1. wurtzite GaSb, at 0.5 GPa: DFT-PBE (remark: doubtful) elastic constant C44 22.64 GPa, Poisson's ratio (Voigt–Reuss–Hill average) 0.269, longitudinal wave velocity of the polycrystalline aggregate 3.913 km/s, isotropic aggregate VS 2.201 km/s, elastic-constant Debye temperature TD 235.5 K; vs measured: GaSb (F-43m) at ambient pressure: longitudinal speed of sound = 4.26 km/s (298 K), transverse speed of sound = 2.52 km/s; GaSb (sphalerite, F-43m) at ambient pressure: Poisson's ratio = 0.3; GaSb (zincblende, F-43m) at ambient pressure: Debye temperature = 266 K (300 K)
2. Cs2Pb2Cl3Br3 (P-4m2), at 4 GPa: DFT-r2SCAN hole effective mass (harmonic mean over directions) 0.126 m_e
3. ZnSO4 (F-43m), at 6 GPa: HSE06@PBE computed direct band gap 6.996 eV
4. CdMnSe2 (No. 166), -0.75% uniaxial strain along [0001]: DFT-PBE average DOS within approximately ±0.4 eV of the Fermi level 0.142 states/eV per atom, largest on-site spin moment 4.255 Bohr magnetons, strain energy per atom 0.274 meV per atom, uniaxial stress σ (positive in tension) -0.549 GPa
5. Ba2HfPbO6 (No. 123), at 2.5 GPa: PET-OMAD-S (machine-learned potential) cell volume per atom 15 A^3/atom
6. beta-MoSi2 (No. 180), +0.8% uniaxial strain along [1-100]: DFT-PBEsol cell volume per atom 13 A^3/atom; vs measured: unstrained MoSi2 (I4/mmm): volume = 13.42 Å³/atom (diffraction)
7. WMoPdSi3 (No. 38): DFT-r2SCAN density ρ 9.245 g cm⁻³, ⟨dNN⟩ 2.565 Å, lattice parameter a 4.519 Å, length of lattice vector b 4.521 Å, length of lattice vector c 8.273 Å, average Pd-site bond length (10 nearest neighbors) 2.685 Å
8. Sc2InN3 (No. 71), -3% uniaxial strain along [010], other dimensions held: DFT (LDA) me* 0.40 m_e
9. Sr2MnO4 (No. 139), +3.38% shear strain between [100] and [001]: DFT-PBE (remark: doubtful) hole effective mass (harmonic mean over directions) 1.860 m_e
10. PbTiO2Te (No. 107), at 5 GPa: DFT-PBEsol ΔV/V -5.203 %
11. MoCo2 (No. 227): DFT-PBEsol cell volume per atom 12 A^3/atom
12. Ca2CoAg (P4/mmm): MACE-MPA-0 (machine-learned potential) formation energy per atom 0.1 eV atom⁻¹
13. LiC (No. 71), +1% biaxial strain in the (010) plane: PET-OMat-S (machine-learned potential) cell volume per atom 12 A^3/atom; vs measured: unstrained LiC (Immm): volume = 11.99 Å³/atom (diffraction)
14. NiAs-type MoN (P63/mmc), -2.4% biaxial strain in the (10-10) plane, other dimensions held: DFT-PBEsol (remark: doubtful) strain energy per atom 36.70 meV per atom
15. MoO3, sheet, +0.75% biaxial strain in its plane: DFT-PBEsol ionization potential (IP) 8.5 eV
16. MnS2 (No. 227): DFT-PBEsol formation energy per atom -0.6 eV atom⁻¹; vs measured: MnS2 (hauerite, Pa-3): formation enthalpy = -223.8 kJ/mol (298 K)